Computed values

## titanium tantalum aluminum carbide Ti3Ta2Al2C3 (R3m, rhombohedral)
DFT-PBEsol results
near-Fermi-level density of states (DOS, window half-width ≈ 0.4 eV): 0.339 states/eV per atom

## Heusler FeCo2Ge (Fm-3m, cubic), Ga_Fe defect, 1 of 8 replaced
DFT-PBEsol results
near-Fermi-level density of states (DOS, window half-width ≈ 0.4 eV): 1.044 states/eV per atom
spin polarization P close to the Fermi level: -64.07 %
total magnetic moment per cell: 40.12 μB
max. atomic spin moment ms: 2.844 μB

## W-Co-Al compound WCo3Al2 (P4/mmm, tetragonal), (110) surface, d_slab = 7.7 Å
DFT-PBEsol results
E_vac − EF: 4.8 eV

## niobium oxide Nb4O5 (P42/nmc, tetragonal), Ru_Nb defect, 1 of 16 replaced
DFT-r2SCAN results
unit-cell edge length a: 6.622 Å
unit cell dimension c: 4.850 Å
average distance from the dopant site to its 5 nearest neighbors: 2.150 Å
per-atom volume change ΔV/V0: -0.363 %

## Zn3Al3AsP2S3 (Cm, monoclinic)
DFT-PBEsol results
theoretical bandgap energy: 1.7 eV

## Mg2SiO4 (P-3m1, trigonal), Sn_Si defect, 1 of 6 replaced
HLE16 results
theoretical maximum gap around the Fermi energy: 4.528 eV
theoretical HOMO-LUMO gap: 4.528 eV
observed: undoped Mg2SiO4 (forsterite, Pnma): band gap = 8.7 eV (300 K, normal-incidence specular reflectance)

## Ti-Ir-Ga compound TiIr2Ga (I4/mmm, tetragonal)
DFT-r2SCAN results
mean atomic volume: 14 Å^3/atom

## Ca2RhZn3 (P63/mmc)
DFT-PBEsol results
lowest optical phonon frequency at Γ (imaginary shown as negative): 89.35 cm⁻¹

## FeIr3Ag2Rh10 (P4mm), middle pair
PBEsol+DMFT results
largest screened d-shell local moment in the paramagnetic phase: 2.816 μB
largest equal-time local magnetic moment of any d shell: 2.970 μB

## MgIr2Sn2 (P-3m1), (0001) surface, 10.8 Å film
DFT-HSE06 results
theoretical bandgap energy: 0.0 eV

## Pt-Ni-Cu compound PtNi2Cu5 (I4/mmm, tetragonal), (100) surface, d_slab = 7.2 Å
DFT (LDA) results
remark: doubtful: it includes the strain energy of another functional's geometry
E_surf: 2.6 J m-2

## SnGe4CSi2 (P1, triclinic)
GFN1-xTB (tight binding) results
mean atomic volume: 21 Å^3/atom

## K2ScSbTe4 (P2/m, monoclinic), neutral Sb_Sc defect, supercell size: 32 atoms, reference: pure elements
DFT-HSE06 results
remark: doubtful: it includes the strain energy of another functional's geometry
ΔEf: 3.6 eV

## MgCdSSe (Pmn21, orthorhombic), (100) surface, d_slab = 8.3 Å
DFT-r2SCAN results
EA: 3.6 eV

## Hg3ZnS4 (Cm)
r2SCAN+rVV10 results
remark: doubtful: the gap is so narrow that the bands may be inverted
average electron effective mass: 0.04 m_0

## gold silver germanide Au6Ag5Ge (Immm, orthorhombic), neutral Ag_Au defect (next to 6 Ag, 4 Au and 2 Ge), 36-atom supercell
DFT-r2SCAN results
mean outward relaxation of the nearest neighbours around the defect: 0.002 Å
maximum host-atom displacement: 0.066 Å

## wurtzite CdTe, Ir_Cd defect, 1 of 18 replaced
DFT-HSE06 results
remark: doubtful: the step to a band edge, which was taken from another method's bands, may not hold here
theoretical maximum gap around the Fermi energy: 0.971 eV
theoretical HOMO-LUMO gap: 0.971 eV
observed: CdTe (P63mc): band gap = 1.47 eV (film, UV-Vis absorption)

## SnPb6GeSe8 (Cm, monoclinic)
r2SCAN+rVV10 results
crystal density: 7.025 g cm⁻³
mean nearest-neighbour (NN) spacing: 2.701 Å
unit-cell edge length a: 14.12 Å
cell parameter along the b axis: 8.181 Å
unit cell dimension c: 9.662 Å
angle β between the conventional lattice vectors a and c: 118.9 deg

## Hf-Zr-In compound HfZr5In6 (Immm, orthorhombic)
HISS results
near-Fermi-level density of states (DOS, window half-width ≈ 0.4 eV): 0.466 states/eV per atom

## Ta-Au compound Ta3Au2 (I4/mmm, tetragonal), neutral V_Au defect, 25-site supercell, μ_Ta at the Ta-rich limit
r2SCAN+SOC results
ΔEf: 1.4 eV

## Sc-Co-Pd-Zn compound Sc4CoPd2Zn (R-3m, rhombohedral), (10-10) surface, d_slab = 5.3 Å
DFT-HSE06 results
theoretical bandgap energy: 0.0 eV

## Sr2ZnO2I2 (I4/mmm), sheet, 3 layers
HISS+SOC results
theoretical direct band gap: 4.347 eV
orientationally averaged effective hole mass (harmonic average): 0.455 m_0

## strontium calcium germanide SrCaGe (F-43m, cubic), (110) surface, d_slab = 5.2 Å
DFT-HSE06 results
VBM depth below vacuum: 3.0 eV

## copper indium aluminum selenide Cu2InAlSe4 (I-42m, tetragonal), (100) surface, d_slab = 5.7 Å
DFT-PBEsol results
EA: 4.0 eV